Calculated properties

We ran r2SCAN+rVV10 on CH2N4 (P1) and found that its theoretical logarithmic volume derivative of the minimum direct bandgap is 0.96 eV and its bulk modulus is 14.2 GPa.
When PtP2S6 (R3) is calculated with r2SCAN+rVV10, the theoretical logarithmic volume derivative of the minimum direct bandgap is 0.67 eV and the bulk modulus is 24.6 GPa.
We ran r2SCAN on Ca(BH4)2 (calcium tetrahydroborate) (P4_2/m) and found that its theoretical logarithmic volume derivative of the minimum direct bandgap is -0.07 eV and its bulk modulus is 19.1 GPa.
We ran r2SCAN+rVV10 on C24H24O18Yb2 (P-1) and found that its theoretical logarithmic volume derivative of the minimum direct bandgap is -0.63 eV and its bulk modulus is 21.7 GPa.
We ran r2SCAN+U on Cu2MnP2O8 (P1) and found that its theoretical logarithmic volume derivative of the minimum direct bandgap is 3.06 eV, its normalized volume derivative of the magnetic moment, (V/M)(dM/dV) is 0.10 and its bulk modulus is 75.7 GPa.
We ran r2SCAN+rVV10 on Ag2CaSiTe4 (I-42m) and found that its theoretical logarithmic volume derivative of the minimum direct bandgap is -2.22 eV and its bulk modulus is 33.8 GPa.
We ran r2SCAN on ScLaO2Se (Cmcm) and found that its theoretical logarithmic volume derivative of the minimum direct bandgap is -1.80 eV and its bulk modulus is 81.6 GPa.
We ran r2SCAN+rVV10 on SnKSb (P6_3mc) and found that its theoretical logarithmic volume derivative of the minimum direct bandgap is -2.45 eV and its bulk modulus is 25.2 GPa.
We ran r2SCAN on cubic perovskite rubidium lead trifluoride (Pm-3m) and found that its theoretical logarithmic volume derivative of the minimum direct bandgap is 4.32 eV and its bulk modulus is 45.3 GPa.
We ran r2SCAN on RbLaSiC4N8 (I-4) and found that its theoretical logarithmic volume derivative of the minimum direct bandgap is -6.58 eV and its bulk modulus is 19.9 GPa.
We ran r2SCAN on BaZnF4 (barium zinc fluoride) (Cmc2_1) and found that its theoretical logarithmic volume derivative of the minimum direct bandgap is -1.13 eV and its bulk modulus is 57.6 GPa.
When W2MoTe6 (P-6m2) is calculated with r2SCAN+rVV10, the theoretical logarithmic volume derivative of the minimum direct bandgap is -1.03 eV and the bulk modulus is 29.6 GPa.
When AlBiAg2S4 (Pmn2_1) is calculated with r2SCAN, the theoretical logarithmic volume derivative of the minimum direct bandgap is 2.31 eV and the bulk modulus is 40.8 GPa.
When BaAl2Te4 (Cccm) is calculated with r2SCAN+rVV10, the theoretical logarithmic volume derivative of the minimum direct bandgap is 0.80 eV and the bulk modulus is 25.5 GPa.
When C5H6N2O4 (C2/c) is calculated with r2SCAN+rVV10, the theoretical logarithmic volume derivative of the minimum direct bandgap is 0.39 eV and the bulk modulus is 14.9 GPa.
We ran r2SCAN+rVV10 on TcTl2Br6 (Fm-3m) and found that its theoretical logarithmic volume derivative of the minimum direct bandgap is 1.54 eV, its normalized volume derivative of the magnetic moment, (V/M)(dM/dV) is 0.16 and its bulk modulus is 23.6 GPa.
When Na2AuAs (Cmcm) is calculated with r2SCAN, the theoretical logarithmic volume derivative of the minimum direct bandgap is 0.00 eV and the bulk modulus is 33.1 GPa.
When Sr2GeSe2S2 (Ama2) is calculated with r2SCAN+rVV10, the theoretical logarithmic volume derivative of the minimum direct bandgap is -0.71 eV and the bulk modulus is 38.8 GPa.
We ran r2SCAN+rVV10 on AlGaSe3 (Cmc2_1) and found that its theoretical logarithmic volume derivative of the minimum direct bandgap is 3.46 eV and its bulk modulus is 31.9 GPa.
When MoTe2 (P-6m2) is calculated with r2SCAN+rVV10, the theoretical logarithmic volume derivative of the minimum direct bandgap is -0.91 eV and the bulk modulus is 24.0 GPa. When MoTe2 (P63/mmc) is measured, the bulk modulus is 39.41 GPa (powder, synchrotron X-ray diffraction in a diamond anvil cell).
We ran r2SCAN+rVV10 on FeCoS2 (Aem2) and found that its theoretical logarithmic volume derivative of the minimum direct bandgap is 1.88 eV, its normalized volume derivative of the magnetic moment, (V/M)(dM/dV) is 0.27 and its bulk modulus is 27.4 GPa.
We ran r2SCAN on AuCrSe2 (R-3m) and found that its theoretical logarithmic volume derivative of the minimum direct bandgap is 4.83 eV, its normalized volume derivative of the magnetic moment, (V/M)(dM/dV) is 0.57 and its bulk modulus is 60.4 GPa.
When SnNb2O6 (tin niobate) (R3) is calculated with r2SCAN, the theoretical logarithmic volume derivative of the minimum direct bandgap is 3.22 eV and the bulk modulus is 62.3 GPa.
When C13H10BrNO (P-1) is calculated with r2SCAN+rVV10, the theoretical logarithmic volume derivative of the minimum direct bandgap is 1.25 eV and the bulk modulus is 12.3 GPa.
We ran r2SCAN+rVV10 on C12H22CdCl2N4S2 (P-1) and found that its theoretical logarithmic volume derivative of the minimum direct bandgap is -1.28 eV and its bulk modulus is 13.9 GPa.
We ran r2SCAN+U on MnCoLaSrO6 (Cm) and found that its theoretical logarithmic volume derivative of the minimum direct bandgap is 0.62 eV, its normalized volume derivative of the magnetic moment, (V/M)(dM/dV) is 0.18 and its bulk modulus is 180 GPa.
When NiV2O6 (nickel(II) metavanadate) (C2/m) is calculated with r2SCAN+U, the theoretical logarithmic volume derivative of the minimum direct bandgap is 1.92 eV, the normalized volume derivative of the magnetic moment, (V/M)(dM/dV) is 0.03 and the bulk modulus is 35.2 GPa.
When AlGa4CuTe8 (P-42m) is calculated with r2SCAN+rVV10, the theoretical logarithmic volume derivative of the minimum direct bandgap is 2.87 eV and the bulk modulus is 39.0 GPa.
When ZnFeSnO4 (P4122) is calculated with r2SCAN+U, the theoretical logarithmic volume derivative of the minimum direct bandgap is -1.40 eV, the normalized volume derivative of the magnetic moment, (V/M)(dM/dV) is 0.03 and the bulk modulus is 158 GPa.
We ran r2SCAN+U on CoNiF4 (Cmmm) and found that its theoretical logarithmic volume derivative of the minimum direct bandgap is 0.82 eV, its normalized volume derivative of the magnetic moment, (V/M)(dM/dV) is 0.06 and its bulk modulus is 119 GPa.
When ordered Hf0.25Zr0.75O2 (P1) is calculated with r2SCAN, the theoretical logarithmic volume derivative of the minimum direct bandgap is -1.19 eV and the bulk modulus is 209 GPa.
When CoFe3Cr2(PO4)6 (R3) is calculated with r2SCAN+U, the theoretical logarithmic volume derivative of the minimum direct bandgap is -3.88 eV, the normalized volume derivative of the magnetic moment, (V/M)(dM/dV) is 0.13 and the bulk modulus is 156 GPa.